First-principles data

r²SCAN+rVV10 run on orthorhombic Se₂SiY₄ in Cmcm, No. 63 finished: volume per atom = 25.3 Å³ per atom
r²SCAN+U run on cubic Cu₆MoO₈ in Pm3̄, No. 200 finished: volume per atom = 10.7 Å³ per atom
r²SCAN run on tetragonal AuIrTi₂ in P4/mmm, No. 123 finished: volume per atom = 15.9 Å³ per atom
r²SCAN run on YMg2Pt4Al in R-3m finished: volume per atom = 17.0 Å³ per atom
r²SCAN run on hexagonal Ag₂MgZn₉ in P6/mmm, No. 191 finished: volume per atom = 15.6 Å³ per atom
r²SCAN run on rhombohedral Ca₂Ni₉Y in R3̄m, No. 166 finished: volume per atom = 14.1 Å³ per atom
r²SCAN run on rhombohedral AsLi₄S₈Y₃ in R3̄m, No. 166 finished: volume per atom = 19.8 Å³ per atom
r²SCAN+rVV10 run on Mg2IBr3 in P-3m1 finished: volume per atom = 28.8 Å³ per atom
r²SCAN run on rhombohedral CaCoGa₄Ni₂ in R3̄m, No. 166 finished: volume per atom = 15.6 Å³ per atom
r²SCAN run on monoclinic BaCu₃Zn in P2₁/m, No. 11 finished: volume per atom = 21.5 Å³ per atom
r²SCAN+rVV10 run on triclinic C₁₃H₁₂ClNO₃S in P1̄, No. 2 finished: volume per atom = 10.3 Å³ per atom
r²SCAN+rVV10 run on Ra3Sc2S6 in I4/mmm finished: volume per atom = 28.7 Å³ per atom
r²SCAN run on Mg3Pd in P63/mmc finished: volume per atom = 19.4 Å³ per atom [expt.: Mg3Pd (P63cm): volume = 19.39 Å³/atom (293 K, diffraction)]
r²SCAN run on monoclinic CrFeS₃Tl in P2₁/m, No. 11 finished: volume per atom = 21.0 Å³ per atom
r²SCAN+rVV10 run on Rb2Mg3GeP4 in C222 finished: volume per atom = 25.2 Å³ per atom
r²SCAN+rVV10 run on tetragonal Ba₂MnTe₆U in I4/m, No. 87 finished: volume per atom = 34.8 Å³ per atom
r²SCAN run on orthorhombic In₄La₃ in Cmcm, No. 63 finished: volume per atom = 31.0 Å³ per atom
r²SCAN run on monoclinic Au₆Mg₂Sc in C2/c, No. 15 finished: volume per atom = 17.9 Å³ per atom
r²SCAN+U run on monoclinic CoF₅Mg in C2/c, No. 15 finished: volume per atom = 12.0 Å³ per atom
r²SCAN run on tetragonal AsPd₆ in P4/mmm, No. 123 finished: volume per atom = 15.6 Å³ per atom
r²SCAN run on orthorhombic PdSbYb in Pnma, No. 62 finished: volume per atom = 22.1 Å³ per atom [expt.: volume = 21.76 Å³/atom (diffraction)]
r²SCAN run on La2InGa in Fm-3m finished: volume per atom = 29.0 Å³ per atom
r²SCAN+rVV10 run on tetragonal As₅Ca₈Se in I4̄, No. 82 finished: volume per atom = 25.0 Å³ per atom
r²SCAN run on orthorhombic Gd₂O₁₂W₃ in Pbcn, No. 60 finished: volume per atom = 21.8 Å³ per atom